Calculated properties

## K4Nb8SiO18(PO4)4 [P-4m2]
r2SCAN meta-GGA results
mean atomic volume: 14.2 Å³/atom
measured: volume = 14.14 Å³/atom (diffraction)

## orthorhombic Mg₃PdPt₂ intermetallic [Cmmm]
r2SCAN meta-GGA results
mean atomic volume: 15.5 Å³/atom

## CoV4S8 [P63/mmc]
r2SCAN meta-GGA results
mean atomic volume: 16.2 Å³/atom

## tetragonal calcium platinum gallium silicide (Ca₂Pt₃GaSi₄) [P4̄m2]
r2SCAN meta-GGA results
mean atomic volume: 17.5 Å³/atom

## monoclinic Sc₃Zn₂Ga₄ intermetallic [C2/m]
r2SCAN meta-GGA results
mean atomic volume: 17.3 Å³/atom

## orthorhombic TiV₁₄W intermetallic [Cmmm]
r2SCAN meta-GGA results
mean atomic volume: 13.7 Å³/atom

## hexagonal TiAuGa intermetallic [P6₃/mmc]
r2SCAN meta-GGA results
mean atomic volume: 16.4 Å³/atom

## orthorhombic calcium tin arsenide (Ca₅Sn₂As₆) [Pbam]
r²SCAN+rVV10 results
mean atomic volume: 25.4 Å³/atom

## monoclinic Y₅Ga₂ intermetallic [C2/c]
r2SCAN meta-GGA results
mean atomic volume: 28.5 Å³/atom

## YZnAl [P63/mmc]
r2SCAN meta-GGA results
mean atomic volume: 20.7 Å³/atom

## tetragonal Hf₂MoRu intermetallic [P4/mmm]
r2SCAN meta-GGA results
mean atomic volume: 17.5 Å³/atom

## Ti2Mn3Ge [P63/mmc]
r2SCAN meta-GGA results
mean atomic volume: 14.2 Å³/atom

## tetragonal HfV₂Mn₃ intermetallic [P4/mmm]
r2SCAN meta-GGA results
mean atomic volume: 15.0 Å³/atom

## BaSrRu2O8 [R-3]
r2SCAN meta-GGA results
mean atomic volume: 16.3 Å³/atom

## trigonal Ta₃Cr₈Ga intermetallic [P3m1]
r2SCAN meta-GGA results
mean atomic volume: 13.4 Å³/atom

## CaRhGa [Pnma]
r2SCAN meta-GGA results
mean atomic volume: 19.2 Å³/atom